Q: What does DFT (PBEsol) give for monoclinic In3Ga2Al3P8 (Cm, No. 8) (+0.75% biaxial strain in the (001) plane) (remark: doubtful)?
A: The average electron effective mass is 0.42 m₀.

Q: What does r2SCAN meta-GGA give for double hexagonal close-packed La (started as P63/mmc)?
A: The C33 is 50.02 GPa, the C44 is 12.11 GPa, the ΔE vs. HCP is -31.13 meV per atom, the Poisson's ratio from the Hill-averaged bulk and shear moduli is 0.253, the longitudinal acoustic velocity (polycrystalline average) is 2.610 km/s and the aggregate shear-wave velocity VS is 1.502 km/s.
Experimentally, La (P63/mmc) has a Poisson's ratio of 0.28 (α, 298 K), a longitudinal speed of sound of 2770 m/s (hexagonal, 293 K) and a transverse speed of sound of 1540 m/s (α).

Task: estimate the DFT (PBE) result for hexagonal HfSi2C3 (P63mc, No. 186).
Answer: ΔHf -0.09 eV atom⁻¹

Q: What does DFT (PBE) give for rhombohedral Ga3AlO6 (R3, No. 146) (+1% biaxial strain in the (0001) plane)?
A: The strain energy per atom is 2.476 meV per atom and the mean in-plane stress (negative in compression) is 4.409 GPa.

Task: estimate the DFT (PBE) result for NaBiSSe (I41md) (-1.5% biaxial strain in the (110) plane) (remark: doubtful: the k-points may have missed a band edge, or a crossing of bands).
Answer: computed band gap Eg 0.65 eV

Task: estimate the LAK result for Pb2Si3C5 (C2).
Answer: average electron effective mass 0.34 m₀

Task: estimate the DFT (PBEsol) result for rutile GeO2 (at 12 GPa).
Answer: lattice parameter a 4.341 Å, lattice constant c 2.863 Å, crystallographic density Dx 6.440 g/cm³, mean nearest-neighbour distance 1.867 Å, shortest O–neighbor distance in the first coordination shell 1.867 Å and longest O–X distance (X = first-shell neighbor) 1.871 Å
When GeO2 (P42/mnm) at ambient pressure is measured, a = 4.395, c = 2.86 Å (X-ray diffraction). When GeO2 (rutile, P42/mnm) at ambient pressure is measured, the density is 6.2777 g/cm³ (298 K, X-ray density).

Task: estimate the DFT (PBE) result for orthorhombic CoNiGeSi (Pmn21, No. 31) (-1.2% uniaxial strain along [010]).
Answer: average DOS within approximately ±0.2 eV of the Fermi level 0.381 states/eV per atom, strain energy per atom 0.463 meV per atom and uniaxial stress (tension positive) -1.110 GPa

Q: What does r2SCAN meta-GGA give for trigonal Ti3VAl2C2 (P3m1, No. 156) (+1% biaxial strain in the (0001) plane)?
A: The V/N is 13.5 A^3/atom.

Q: What does DFT (PBEsol) give for orthorhombic CdZnSnO4 (Imma, No. 74)?
A: The longest O–X distance (X = first-shell neighbor) is 2.323 Å.

Q: What does DFT (PBEsol) give for trigonal Si6Ge5Sn (P3m1, No. 156) (-2% uniaxial strain along [0001])?
A: The mean transverse strain ε_trans is 0.405 %.

Q: What does AM05 give for n = 2 Ruddlesden–Popper Sr3Ti2O7?
A: The V/N is 12.9 A^3/atom.
In experiments on it, the volume is 12.92 Å³/atom (diffraction).